Computed values

When CuYTe$_{2}$ (P3m1, no. 156) is calculated with SCAN (remark: doubtful: it includes the strain energy of another functional's geometry), the formation energy is -1.0 eV per atom.
We ran r²SCAN on delafossite silver gallium oxide (R-3m, no. 166) (uniaxial ε_[11-20] = +2%, ε$_{⊥}$ = 0) (remark: without LO-TO splitting) and found that its top zone-centre optical mode is 658 1/cm. When unstrained AgGaO2 (3-layer polytype, R-3m) is measured, the highest zone-centre phonon is 674 cm⁻¹ (powder, Raman).
We ran PBEsol on Sr2PdO4 (Cmmm) and found that its orientationally averaged effective hole mass (harmonic average) is 1.530 m_e, its G$_{VRH}$ is 46.61 GPa, its VRH-averaged elastic modulus E is 120.4 GPa, its polycrystalline Poisson's ratio ν (Hill average) is 0.291 and its polycrystalline longitudinal sound velocity is 5.644 km/s.
We ran r²SCAN on Pb$_{3}$CdS$_{2}$Se$_{2}$ (Pmm2, no. 25) (remark: doubtful: the gap is so narrow that the bands may be inverted) and found that its electron effective mass is 0.27 m_e.
We ran HSE06+BSE on Zr3GeO8 (I-42m) and found that its binding energy of the first direct exciton is 0.562 eV, its lowest optically allowed excitonic transition energy is 5.499 eV and its 589 nm refractive index with excitonic contributions included is 2.236.
We ran r²SCAN+rVV10 on LaNiAuGa (R3m) and found that its density of electronic states g(E) within roughly 0.2 eV on either side of the Fermi level is 0.585 states/eV per atom and its average Fermi velocity is 4.804 10⁵ m/s.
We ran PBEsol on La$_{6}$N$_{2}$O$_{2}$SeS$_{3}$ (Cm, no. 8) and found that its volume per atom is 23 Å³/atom.
When SrLiSb (P4/nmm, no. 129) is calculated with PET-MAD-S 1.6 (machine-learned potential), the incompressibility is 35 GPa.
We ran EAM (force field) on Al$_{2}$CuTi$_{3}$ (P4/mmm, no. 123) and found that its G$_{VRH}$ is 27.52 GPa, its VRH-averaged elastic modulus E is 74.17 GPa, its second-order elastic constant C$_{11}$ is 131.4 GPa, its second-order elastic constant C$_{12}$ is 46.85 GPa, its second-order elastic constant C$_{13}$ is 71.67 GPa and its second-order elastic constant C$_{33}$ is 90.49 GPa.
When NaLiGeF$_{6}$ (P312, no. 149) is calculated with r²SCAN (remark: without LO-TO splitting), the top zone-centre optical mode is 616 1/cm.
We ran LAK on IrO$_{2}$ (iridium oxide) (P4$_{2}$/mnm, no. 136) (uniaxial [001] strain of -1.5%) and found that its volume per atom is 11 Å³/atom. As measured, unstrained IrO2 (P42/mnm) has a volume of 10.68 Å³/atom (diffraction).
We ran r²SCAN+D3(BJ) on β-vanadium(V) oxide (P2$_{1}$/m, no. 11) (uniaxial [100] strain of +1.2%) (remark: without LO-TO splitting) and found that its top zone-centre optical mode is 1102 1/cm. Measurements on unstrained V2O5 (P21/m) find a highest zone-centre phonon of 1017 cm⁻¹ (powder, Raman spectroscopy).
We ran r²SCAN+D4 on AuSbS$_{2}$ (Pm, no. 6) and found that its formation energy is -0.1 eV per atom.
When CdIr$_{5}$ (P4/mmm, no. 123) is calculated with PET-OMat-S (machine-learned potential), the lowest Γ-point phonon frequency excluding acoustic modes (imaginary reported as negative) is 61.89 1/cm.
When Al$_{2}$CuNi (Fm-3m, no. 225) is calculated with PBEsol, the density of electronic states g(E) within roughly 0.2 eV on either side of the Fermi level is 0.228 states/eV per atom, the average Fermi velocity is 10.22 10⁵ m/s, the G$_{VRH}$ is 66.58 GPa, the VRH-averaged elastic modulus E is 174.7 GPa, the second-order elastic constant C$_{11}$ is 192.2 GPa and the second-order elastic constant C$_{12}$ is 136.2 GPa.
We ran r²SCAN on Y$_{4}$C$_{3}$ (I-43d, no. 220) and found that its orientationally averaged effective hole mass (harmonic average) is 0.223 m_e.
When 2H-tungsten diselenide (biaxial ε$_{∥}$ = +1.5%, (0001) plane) is calculated with LDA, the computed energy band gap is 0.9 eV. When unstrained WSe2 (layer-type, P63/mmc) is measured, the band gap is 1.2 eV.
We ran MS-B86bl on TaNaN$_{2}$ (I-42d, no. 122) and found that its formation energy is -0.8 eV per atom.
When rhombohedral bismuth(III) selenide (uniaxial [11-20] strain of +1.2%) is calculated with HSE06+D3(BJ), the computed energy band gap is 0.5 eV. Experiment gives unstrained Bi2Se3 (quintuple-layer structure, R-3m) a band gap of 0.3 eV (ARPES).
When MgSiPAs (I2$_{1}$2$_{1}$2$_{1}$, no. 24) is calculated with r²SCAN, the static dielectric constant κ is 10.
When In$_{2}$GeTe (I-42d, no. 122) (biaxial ε$_{∥}$ = +1.6%, (001) plane) is calculated with r²SCAN, the volume per atom is 33 Å³/atom.
We ran MGGAC on HfLi$_{2}$Br$_{6}$ (P-31m, no. 162) (remark: doubtful) and found that its orientationally averaged effective hole mass (harmonic average) is 1.557 m_e.
We ran r²SCAN on Cu$_{2}$HgS$_{2}$Te (P3m1, no. 156) and found that its density of electronic states g(E) within roughly 0.4 eV on either side of the Fermi level is 0.626 states/eV per atom.
We ran r²SCAN+rVV10 on Ge$_{2}$MoSiO$_{6}$ (R3, no. 146) and found that its formation energy is -1.8 eV per atom.
We ran HISS on GeS$_{2}$ (germanium disulfide) (I-42d, no. 122) (biaxial ε$_{∥}$ = +1.2%, (110) plane) and found that its computed direct gap E$_{g}$,dir is 4.569 eV, its elastic strain energy is 1.068 meV per atom and its half-trace of the in-plane stress tensor (compression negative) is 0.593 GPa.
We ran HISS on AlAuSe$_{2}$ (I-42d, no. 122) (in the unit cell of AgAlSe$_{2}$) and found that its computed energy band gap is 1.5 eV.
We ran HISS on GaZn$_{2}$Ti$_{3}$ (P4/mmm, no. 123) (biaxial ε$_{∥}$ = -1.5%, (001) plane) and found that its density of electronic states g(E) within roughly 0.2 eV on either side of the Fermi level is 0.618 states/eV per atom, its elastic strain energy is 4.687 meV per atom and its half-trace of the in-plane stress tensor (compression negative) is -3.071 GPa.
When Mg$_{2}$CaH$_{6}$ (P4/mmm, no. 123) (biaxial ε$_{∥}$ = +2.4%, (110) plane) is calculated with HSE06, the computed direct gap E$_{g}$,dir is 3.471 eV.
When Nb4ZnSiC2 (P-6m2) is calculated with rev-vdW-DF2, the density of electronic states g(E) within roughly 0.2 eV on either side of the Fermi level is 0.436 states/eV per atom.
When Al$_{3}$InSc$_{2}$N$_{6}$ (P3m1, no. 156) is calculated with LDA (remark: doubtful: it includes the strain energy of another functional's geometry), the formation energy is -1.5 eV per atom.
When SnSi2Ge3 (Cm) (+2% biaxial strain in the (001) plane) is calculated with TASK, the computed direct gap E$_{g}$,dir is 1.190 eV.
When ZnRb$_{2}$I$_{3}$Cl (Immm, no. 71) is calculated with PBEsol (remark: without LO-TO splitting), the top zone-centre optical mode is 148 1/cm.